Simulation summary

With DFT-PBEsol, we obtain for Zn₃Cd₂S₂Se₃ in #160 (-1% biaxial strain in the (11-20) plane) (remark: without LO-TO splitting) an ω_max(Γ) of 327 cm⁻¹. Calculations on AlPt₂Ni₂ in #12 with EAM (force field) (remark: without LO-TO splitting) yield an ω_max(Γ) of 303 cm⁻¹. Calculations on HfTlLiF₆ in #149 with DFT-PBEsol (remark: without LO-TO splitting) yield an ω_max(Γ) of 576 cm⁻¹. With r²SCAN+D3(BJ)-ATM, we obtain for InAu₂LaO₄ in #164 (remark: without LO-TO splitting) an ω_max(Γ) of 667 cm⁻¹. With PET-MAD-S 1.6 (machine-learned potential), we obtain for PdPtSb in F-43m (remark: without LO-TO splitting) an ω_max(Γ) of 179 cm⁻¹. Calculations on MgNa2SnSSe3 in Cm with DFT (r2SCAN) (remark: without LO-TO splitting) yield an ω_max(Γ) of 326 cm⁻¹. Calculations on Ti₃ZrN₂ in #74 with PET-OMat-S (machine-learned potential) (remark: without LO-TO splitting) yield an ω_max(Γ) of 603 cm⁻¹. Calculations on scheelite-type VYO₄ in #88 (-1% biaxial strain in the (100) plane) with DFT-PBEsol (remark: without LO-TO splitting) yield an ω_max(Γ) of 839 cm⁻¹. As measured, unstrained VYO4 (I41/a) has a highest zone-centre phonon of 828 cm⁻¹ (Raman scattering).